Calculated properties

When MgInAlTe4 (I-4) is calculated with rev-vdW-DF2, the mean atomic volume is 34.3 Å³ per atom.
When Ba2AlBiO6 (Fm-3m) (with the lattice vectors of Ba2ScBiO6) is calculated with r²SCAN, the avg. NN distance rNN is 2.224 Å and the average of the 6 shortest interatomic distances from the Al site is 2.021 Å.
When Hf2TiS3 (P-62c) is calculated with AM05, the theoretical bandgap energy is 0.00 eV.
When In3Ga3SeS2Te3 (P1) is calculated with rVV10 (remark: without LO-TO splitting), the highest Γ-point phonon frequency is 272 cm^-1.
We ran r²SCAN on Ba3Ti2O7 (Fmm2) (at 5 GPa) and found that its mean atomic volume is 13.8 Å³ per atom.
When CoMn7 (Fm-3m) is calculated with PBEsol+SOC (remark: doubtful), the theoretical bandgap energy is 0.00 eV.
When ordered In0.25Al0.75Sb0.5As0.5 (Amm2) is calculated with r²SCAN (remark: without LO-TO splitting), the highest Γ-point phonon frequency is 345 cm^-1.
We ran HSE06 on 3R-molybdenum ditelluride and found that its theoretical minimum direct band gap is 1.547 eV. Measurements on MoTe2 (P63/mmc) find a smallest direct gap of 1.06 eV (spectroscopic ellipsometry).